First-principles data

wurtzite aluminum antimonide by WC → average volume per atom 29.6 Å3/atom [experimental value: AlSb (F-43m): volume 28.86 Å³/atom (diffraction)]
Sn2Ge2SSe3 [R-3m], +0.8% biaxial strain in the (0001) plane by PBEsol → average volume per atom 23.3 Å3/atom
Zr4V4W3Re [C2/m], -1% uniaxial strain along [100] by AM05 → average volume per atom 16.9 Å3/atom
Mg2Zn2STe3 [Pm] by PET-OMAD-S (machine-learned potential) → average volume per atom 27.9 Å3/atom
Bi₂CoAlO₆ [Pmm2], -2.4% biaxial strain in the (001) plane by rev-vdW-DF2 (remark: not the ground state) → average volume per atom 12.4 Å3/atom
IrPtO₄ [Cmmm] by SevenNet-0 (machine-learned potential) → average volume per atom 11.2 Å3/atom
gamma-TiCu [P4/nmm] by EAM (force field) → average volume per atom 14.8 Å3/atom [experimental value: volume 14.22 Å³/atom (diffraction)]
Ni2Cu3 [C2/m], +1.2% biaxial strain in the (001) plane by PET-OMat-S (machine-learned potential) → average volume per atom 11.4 Å3/atom
SbGaNAs [Pmm2] by PBE → average volume per atom 20.1 Å3/atom
rutile titanium dioxide, +1% uniaxial strain along [100] by PBEsol → average volume per atom 10.4 Å3/atom [experimental value: unstrained TiO2 (P42/mnm): volume 10.41 Å³/atom (diffraction)]
WS₃ (tungsten trisulfide) [P4/ncc] by PBE → average volume per atom 27.8 Å3/atom
GeSi2 [C2/c], -3.6% biaxial strain in the (001) plane by Tersoff (force field) → average volume per atom 19.8 Å3/atom